PET-MAD-S 1.6 (machine-learned potential) run on Pd₅Sr [P6/mmm, #191] finished: atomic volume = 19 Å³ per atom; vs experimental value: volume 18.66 Å³/atom (diffraction)
RPBE run on ordered Sc₀.₅Ga₀.₅N [P3m1, #156] finished: atomic volume = 13 Å³ per atom